GeHfS4 in Cmc21; r2SCAN+rVV10; magnitude of e²qQ/h at the Ge site 71.4 MHz; highest Ge NQR frequency 11.9 MHz
CrMnZn in Imm2; r²SCAN; interband imaginary permittivity ε″ at 3 eV 21; interband imaginary permittivity ε″ at 5 eV 7.3
BiIn2Y in P4/mmm; r2SCAN+rVV10; volume per atom 26 Å³ per atom
LiBa4W2N7 in P2/c; r²SCAN; volume per atom 19 Å³ per atom [measured: volume = 18.39 Å³/atom (diffraction)]
AlGePt4Sc2 in Amm2; r²SCAN; ε_1 at 633 nm 8.3; imaginary dielectric function ε_2(633 nm) 21
Ni9IrZn2 in P4/mmm; r²SCAN; shortest Ni–Zn bond length 2.48 Å; closest Ni–Ni contact distance 2.50 Å; shortest Ni–Ir bond length 2.52 Å
Hf2RhV3 in R-3m; r²SCAN; bulk modulus B 184 GPa
CuRuTi4 in P4/mmm; r²SCAN; interband imaginary permittivity ε″ at 0.5 eV 56; interband imaginary permittivity ε″ at 0.75 eV 42; interband imaginary permittivity ε″ at 1 eV 31; interband imaginary permittivity ε″ at 1.25 eV 30; interband imaginary permittivity ε″ at 1.5 eV 30; interband imaginary permittivity ε″ at 2 eV 29
K4O7V2 in C2/m; r²SCAN; conduction-band density-of-states effective mass 5.0 m0; N_c at 300 K 2.8e+20 cm^-3; energy of the next conduction band above the lowest one 0.02 eV; effective mass of a hole (m*_h) 5.8 m0; hole DOS mass m_dh 5.2 m0; VB effective density of states at 300 K 3e+20 cm^-3
CaNi4Si2 in P42/mnm; r²SCAN; density of states at the Fermi energy 0.51 per eV per atom
Hf2MoPt in Fm-3m; r²SCAN; volume per atom 18 Å³ per atom
Sr2Ag3Au in Fmmm; r²SCAN; density of states at the Fermi energy 0.34 per eV per atom
AgAl2LaSi in I4mm; r²SCAN; lanthanum 5d density of states at the Fermi energy per eV per lanthanum atom 0.52; lanthanum 4f density of states at the Fermi energy per eV per lanthanum atom 0.12; silver 4d density of states at the Fermi energy per eV per silver atom 0.048; aluminum 3p density of states at the Fermi energy per eV per aluminum atom 0.18; silicon 3p density of states at the Fermi energy per eV per silicon atom 0.29
C6H17NO2P2 in P-1; r2SCAN+rVV10; elastic tensor component C11 26.2 GPa; elastic tensor component C12 10.6 GPa; elastic tensor component C13 8.6 GPa; elastic tensor component C22 18.3 GPa; elastic tensor component C23 10.0 GPa; elastic tensor component C33 26.5 GPa
Sc3MoC3 in Cmcm; r²SCAN; volume per atom 14 Å³ per atom
C11H20N2O4 in P-1; HSE06; computed minimum direct energy gap 6.08 eV; computed E_g^SOC 5.95 eV